Simulation summary

SrYAgSe3 in P21/m, neutral Ag-on-Sr antisite, 24-atom cell | TASK | calculated largest gap near E_F: 1.952 eV | calculated energy separation between the highest filled and lowest empty states: 0.000 eV
Ga5In3Se4S4 in P3m1, #156, Te_Se (site 2 of 4), 1 out of 12 | M06-2X | calculated largest gap near E_F: 4.086 eV | calculated energy separation between the highest filled and lowest empty states: 4.086 eV
In3TeSeS in P3m1, #156, neutral Va_S (site 1 of 2), supercell of 36 atoms | SG4 | calculated largest gap near E_F: 0.265 eV | calculated energy separation between the highest filled and lowest empty states: 0.265 eV
HP2-SiS2 in P21/c, Ni substituting for Si (site 3 of 3), 1 in 12 | GW (G₀W₀@r2SCAN) | calculated largest gap near E_F: 1.872 eV | calculated energy separation between the highest filled and lowest empty states: 1.872 eV
HfAt4 in P-1, #2 | HSE06+D3(BJ) | calculated largest gap near E_F: 2.389 eV | calculated energy separation between the highest filled and lowest empty states: 2.389 eV
InGa3Se3S, Si substituting for Ga (next to 1 In, 1 S and 2 Se) in a sheet, 1 in 12 | r2SCAN+rVV10 | calculated largest gap near E_F: 1.973 eV | calculated energy separation between the highest filled and lowest empty states: 0.000 eV
delafossite GaCuO2 | HSE06 hybrid DFT | calculated largest gap near E_F: 2.472 eV | calculated energy separation between the highest filled and lowest empty states: 2.472 eV [lab value: band gap 2.55 eV (powder, optical absorption)]
chalcopyrite InAgTe2 | HSE06 hybrid DFT | calculated largest gap near E_F: 0.989 eV | calculated energy separation between the highest filled and lowest empty states: 0.989 eV [lab value: band gap 0.96 eV (chalcopyrite)]
wolframite NbInO4, Al_In, with 25% aluminum | DD-RSH-CAM | calculated largest gap near E_F: 6.035 eV | calculated energy separation between the highest filled and lowest empty states: 6.035 eV
YAlO3 in Pnma, C substituting for O (5-fold site), 1 in 24 | r2SCAN+D3(BJ)-ATM | calculated largest gap near E_F: 2.849 eV | calculated energy separation between the highest filled and lowest empty states: 1.513 eV
MgCd2Zn3Se6 in P3m1, neutral Cd vacancy (site 2 of 2), 36-atom cell | PBEsol0 | calculated largest gap near E_F: 0.923 eV | calculated energy separation between the highest filled and lowest empty states: 0.000 eV
AuKRbSb in Amm2, #38, Sn_Sb (10-fold site), 1 out of 8 | r2SCAN meta-GGA | calculated largest gap near E_F: 0.661 eV | calculated energy separation between the highest filled and lowest empty states: 0.300 eV